Mg₂ScSbO₆ (R3, no. 146) was studied in r2SCAN, where its lattice parameter a equals 5.204 angstrom, its lattice constant c equals 14.04 angstrom, its calculated density equals 4.711 g cm⁻³ and its mean nearest-neighbour distance equals 2.007 angstrom.

delafossite AgAlO2 (R-3m) (+1.5% uniaxial strain along [11-20]) was studied in HSE06, where its volume equals 11.1 Å³ per atom. Experimentally, unstrained AgAlO2 (P63/mmc) has a volume of 11.09 Å³/atom (diffraction).